First-principles data

compound; space group; system; experiment; functional; computed smallest valence-to-conduction band gap at the same k-point [eV]
As1 In3 P2; I-4m2; -; -; WC; 0.208
ScNbO4; P-4m2; -; ScNbO4 (monoclinic wolframite-type, P2/c): band gap 4.8 eV (powder, UV-vis diffuse reflectance); HSE06; 3.580
cubic BZO; -; lattice parameters set to SrZrO3 values; unstrained BaZrO3 (cubic perovskite, Pm-3m): smallest direct gap 5.3 eV (Γ-Γ); GLLB-SC; 6.387
C5 Si3 Ti2; P3m1; -0.5% strain applied along the [0001] axis; -; HSE06; 2.122
S1 Se1 W1; -; 2D sheet, strained +0.8% along both in-plane axes; -; LDA; 1.567
Al1 Cu2 Ga1 Te4; I-4; +0.5% (001) biaxial strain; Al1 Cu2 Ga1 Te4 (alloy, I-42d): band gap 1.45 eV (nanostructure); GGA-PBEsol; 0.633
KLiBi2O6; R32; -2% uniaxial strain along [1-100]; -; HSE06@PBE; 0.879
Ge3 O12 Pb3 W1; R3; +1% (0001) biaxial strain; -; PBE0@PBE; 5.841